Calculated properties

1. ordered NaI$_{0.5}$Cl$_{0.5}$ in P3m1: r2SCAN meta-GGA heat of formation -1.74 eV per atom
2. MnVO4 in C2/m: r2SCAN+U+rVV10 magnetic moment 0.00 μB per atom
3. cesium calcium chloride CsCaCl$_{3}$ in Cmcm: HSE06 hybrid DFT calculated E$_{g}$ (direct) 6.66 eV
4. calcium lutetium silver sulfide CaLu$_{2}$Ag$_{2}$S$_{5}$ in C2/m: r2SCAN meta-GGA volumetric mass density 6.02 g cm⁻³, E$_{hull}$ (compound itself excluded from the hull) 37 meV/atom, E$_{coh}$ per atom 4.79 eV per atom
5. europium gallium hydride EuGa$_{2}$H$_{8}$ in I4/m: r2SCAN meta-GGA magnetic moment 0.64 μB per atom
6. RbSi$_{3}$As$_{3}$ in P2/m: r2SCAN meta-GGA magnetic moment 0.00 μB per atom
7. manganese oxide Mn$_{2}$O$_{3}$ in Ibca: r2SCAN+U largest atomic magnetic moment 3.46 Bohr magnetons, saturation magnetization 1.76 T, abs((N_↑ − N_↓)/(N_↑ + N_↓)) at E$_{F}$ 100 %, E(lowest non-FM order) − E(FM) 16 meV per magnetic atom; vs lab value: Mn2O3 (Pbca): ordered moment 3.5 μB (for Mn, 2 K, neutron powder diffraction)
8. Sc$_{3}$Ni$_{2}$ZnAl$_{3}$ intermetallic in P-62m: r2SCAN meta-GGA volumetric mass density 4.52 g cm⁻³, E$_{hull}$ (compound itself excluded from the hull) 58 meV/atom, E$_{coh}$ per atom 4.29 eV per atom, total density of states (TDOS) at E$_{F}$ 0.39 per eV per atom